PBEsol gives double perovskite AlH6K2Li a mean atomic volume of 11.5 Å^3/atom.
optB88-vdW predicts that C22H10Cl4N2 in P-1 (at 6 GPa) (remark: doubtful) has a mh* (harmonic average over directions) of 1.433 m_0.
PET-OMAD-S+D3(BJ) (machine-learned potential) gives C6H5IN2 in P-1 (at 4 GPa) a mean atomic volume of 10.0 Å^3/atom.
HSE12s+SOC predicts that BaLuO8P2 in P-3m1 (at 4 GPa) has a mean atomic volume of 14.9 Å^3/atom.
r2SCAN predicts that perovskite BiInO3 in Pna2_1 (+1.6% uniaxial strain along [010]) has a longest O–neighbour distance in the first coordination sphere of 2.522 Å and a mean strain normal to the load axis of -0.505 %.
rMS-RPBEl predicts that U2Zr in P6/mmm has a mean atomic volume of 19.9 Å^3/atom.
LDA gives C26H12S8 in P-1 (at 2 GPa) (remark: doubtful) a conduction-band effective mass of 1.82 m_0.
WC gives CrNaSe2 in R-3m a mean atomic volume of 20.3 Å^3/atom. In experiments on it, the volume is 20.34 Å³/atom (4 K, diffraction).
SevenNet-l3i5 (machine-learned potential) predicts that Rh3Ni2 in R-3m has a G_VRH of 85.87 GPa, a Hill-averaged Young's modulus of 232.1 GPa, an elastic tensor component C11 of 417.8 GPa, an elastic tensor component C12 of 212.6 GPa, an elastic tensor component C13 of 169.1 GPa and an elastic tensor component C33 of 405.0 GPa.
GW (G0W0@HSE06) gives GeO4Ti in I-4 (on the lattice of SiGeO4) a calculated electronic band gap of 7.87 eV.
rigid-ion Morse (force field) predicts that GeMg2O4 in I-42d (+3% biaxial strain in the (001) plane) has a mean atomic volume of 12.6 Å^3/atom. In the lab, unstrained GeMg2O4 (Fd-3m) shows a volume of 10.01 Å³/atom (diffraction).
HSE06 predicts that GaNbO4 in C2/m (+0.75% uniaxial strain along [100]) has a calculated smallest direct gap of 5.546 eV, an elastic strain energy of 0.371 meV per atom and a stress along the uniaxial loading direction (positive for tension) of 1.280 GPa.
PBEsol predicts that AsLi5O5 in C2/m has a mean atomic volume of 8.7 Å^3/atom.
SOGGA gives AsKNaRb in P6_3mc a formation energy of -0.29 eV/atom.
TPSSh predicts that BeCd3S2Se2 in R3m (on the lattice of BeZn3S2Se2) has a calculated smallest direct gap of 2.276 eV.
r2SCAN gives ordered SnS0.75Te0.25 in Cmmm (at 8 GPa) an a-axis lattice constant of 8.039 Å, a cell parameter along the b axis of 11.46 Å, a lattice parameter c of 4.080 Å, a calculated density of 6.174 g/cm³, a nearest-neighbor distance averaged over all atoms of 2.812 Å and a minimum first-shell coordination distance d_min of Te of 2.965 Å.
ωB97X gives CuGaMg2Se4 in Ama2 a calculated electronic band gap of 5.60 eV.
PBEsol gives O4Sr in C2/c (+1.2% shear strain between [100] and [010]) a R at 589 nm of 81.14 %, a 589 nm refractive index of 0.061, an extinction coefficient at 589 nm of 0.408, a 193 nm refractive index of 1.692 and an extinction coefficient at 193 nm of 0.361.
PBEsol+DMFT gives C3SiTaV5 in P3m1 a max. long-lived d moment (PM state) of 0.608 μ_B, a largest instantaneous d-electron local moment of 1.980 μ_B and a quasiparticle mass renormalization of 1.409.
r2SCAN gives Ga2GeMgO6 in R3 a calculated density of 5.704 g/cm³, a nearest-neighbor distance averaged over all atoms of 1.912 Å, an a-axis lattice constant of 4.983 Å, a lattice parameter c of 13.50 Å and an average Ge-site bond length (6 nearest neighbors) of 1.910 Å.
MACE-MPA-0 (machine-learned potential) predicts that Ni3RhPt2 in P3m1 (remark: without LO-TO splitting) has an ω_max(Γ) of 263 cm^-1.
MACE-MPA-0 (machine-learned potential) predicts that As4NbTaTi4Zr2 in Amm2 has a mean atomic volume of 16.7 Å^3/atom.
rSCAN gives Co4NbRu in F-43m (+1.5% biaxial strain in the (111) plane, other dimensions held) a net magnetic moment μ of 1.23 μ_B/atom.
PBEsol gives TiNi6Zn in P-6m2 a mean atomic volume of 11.1 Å^3/atom.
LAK gives C6CrMo2NbW2 in Cm (-2.4% biaxial strain in the (001) plane) a mean density of states in a window of roughly ±0.4 eV centred on EF of 0.314 states/eV per atom.
HSE06 gives HfZr3O8 in I-42m (+1.5% biaxial strain in the (100) plane) a R at 589 nm of 13.59 %, a 589 nm refractive index of 2.168, an extinction coefficient at 589 nm of 0.000 and a 193 nm refractive index of 2.949.
r2SCAN+D3(BJ) predicts that C10H8BrN3O2 in P2_1/m (-2% biaxial strain in the (001) plane) has a longest N–neighbour distance in the first coordination sphere of 1.432 Å.
TASK predicts that Co6PtGe4 in P3m1 has a net magnetic moment μ of 0.63 μ_B/atom.
OFR2 predicts that SbOBr in P4/nmm (+1.5% biaxial strain in the (001) plane) has a mh* (harmonic average over directions) of 0.805 m_0.
HSE06 predicts that LuWN3 in R3c has a calculated smallest direct gap of 2.692 eV.
PET-MAD-S 1.6 (machine-learned potential) predicts that Ca4STe4Zn in Immm has a bulk elastic modulus of 44 GPa.
r2SCAN predicts that Al9Mn3Y in C2/m has a mean atomic volume of 14.9 Å^3/atom.